Simulation summary

crystal	space group	system	method	remark	result	lab value
monoclinic NbWS4	Cm, no. 8	-	DFT (PBE)	-	DOS within ~0.2 eV of E_F 0.438 states/eV per atom	-
orthorhombic ordered Ta0.5Nb0.5P	Pmm2, no. 25	-	DFT-LDA	-	DOS within ~0.2 eV of E_F 0.189 states/eV per atom	-
cubic TaMnNiAl	F-43m, no. 216	lattice fixed to that of TaMnIrAl	DFT-LDA	-	DOS within ~0.2 eV of E_F 0.800 states/eV per atom; Fermi velocity averaged over the Fermi surface 2.838 10⁵ m/s; largest local magnetic moment (spin contribution) 0.000 μ_B	-
half-Heusler MnPtSn	F-43m, no. 216	-	PW91	-	DOS within ~0.2 eV of E_F 0.615 states/eV per atom; Fermi velocity averaged over the Fermi surface 5.119 10⁵ m/s; spin polarisation near the Fermi level -20.57 %; largest local magnetic moment (spin contribution) 3.621 μ_B	ordered moment 3.52 μB (cubic half-Heusler, for Mn, 2 K, powder neutron diffraction)
monoclinic ordered Hf0.5Zr0.5SeTe	P2/m, no. 10	-	rVV10	-	DOS within ~0.2 eV of E_F 0.164 states/eV per atom	-
ZrGeSi	C2/c	-3.6% uniaxial strain along [001], other dimensions held	DFT (PBE)	-	DOS within ~0.2 eV of E_F 0.307 states/eV per atom	-
orthorhombic TaCoAl	Cmmm, no. 65	-	DFT (PBEsol)	-	DOS within ~0.2 eV of E_F 0.783 states/eV per atom	-
orthorhombic TiVSi2	Immm, no. 71	+3% axial strain along [001] at fixed cross-section	DFT (PBEsol)	-	DOS within ~0.2 eV of E_F 0.664 states/eV per atom; Fermi velocity averaged over the Fermi surface 3.937 10⁵ m/s; energy difference ΔE with respect to the unstrained lattice 9.223 meV atom⁻¹; stress along the uniaxial loading direction (positive for tension) 7.264 GPa	-
cubic SrRuO3	Pm-3m, no. 221	-	DFT (PBE)	not the ground state	DOS within ~0.2 eV of E_F 0.408 states/eV per atom; spin polarisation near the Fermi level -9.09 %	-
rhombohedral V3Nb3Si2	R32, no. 155	lattice fixed to that of Ta3Nb3Si2	r2SCAN meta-GGA	-	DOS within ~0.2 eV of E_F 1.417 states/eV per atom	-
monoclinic Co2SSb2O	Pm, no. 6	-	DFT-LDA	doubtful	DOS within ~0.2 eV of E_F 0.243 states/eV per atom	-
monoclinic ordered Sn0.5Ge0.125Si0.375	Pm, no. 6	-3% axial strain along [010] at fixed cross-section	r2SCAN meta-GGA	-	DOS within ~0.2 eV of E_F 0.071 states/eV per atom	-
hexagonal ZrSeTe	P-6m2, no. 187	-	PBE+D3(BJ)	-	DOS within ~0.2 eV of E_F 0.426 states/eV per atom	-
orthorhombic TaWMo2P4	Amm2, no. 38	-	AM05	-	DOS within ~0.2 eV of E_F 0.381 states/eV per atom	-
trigonal HfZrCN	P3m1, no. 156	-	DFT (PBE)	-	DOS within ~0.2 eV of E_F 0.317 states/eV per atom; Fermi velocity averaged over the Fermi surface 5.087 10⁵ m/s	-
orthorhombic VWCN	Pmn21, no. 31	-	DFT-LDA	-	DOS within ~0.2 eV of E_F 0.149 states/eV per atom	-
Bi2Te3-type In2Te3	-	-	DFT-LDA	-	DOS within ~0.2 eV of E_F 0.290 states/eV per atom	-
CsRb	P4/mmm	-	PW91	-	DOS within ~0.2 eV of E_F 0.985 states/eV per atom; Fermi velocity averaged over the Fermi surface 4.525 10⁵ m/s	-
hexagonal PtSi	P63mc, no. 186	-	DFT (PBE)	-	DOS within ~0.2 eV of E_F 0.310 states/eV per atom; Fermi velocity averaged over the Fermi surface 9.595 10⁵ m/s; Hill-averaged shear modulus G_H 9.68 GPa; VRH-averaged elastic modulus E 28.14 GPa; ΔE (vs. Pnma phase) 271.1 meV atom⁻¹; ν_H 0.454	-
cubic PtNiSi	F-43m, no. 216	-	DFT-LDA	-	DOS within ~0.2 eV of E_F 0.634 states/eV per atom; Fermi velocity averaged over the Fermi surface 6.431 10⁵ m/s	-
trigonal AlWCP	P3m1, no. 156	-	WC	-	DOS within ~0.2 eV of E_F 0.535 states/eV per atom; Fermi velocity averaged over the Fermi surface 5.832 10⁵ m/s	-
MoReS4	-	sheet, +1.5% biaxial strain in its plane	r2SCAN+SOC	-	DOS within ~0.2 eV of E_F 0.469 states/eV per atom	-
tetragonal Hf3BC2	I4/mmm, no. 139	at 4 GPa	DFT (PBEsol)	-	DOS within ~0.2 eV of E_F 0.264 states/eV per atom	-
cubic ordered Ca0.75Sr0.25	Pm-3m, no. 221	-	PBEsol+SOC	doubtful	DOS within ~0.2 eV of E_F 1.311 states/eV per atom; Fermi velocity averaged over the Fermi surface 3.248 10⁵ m/s	-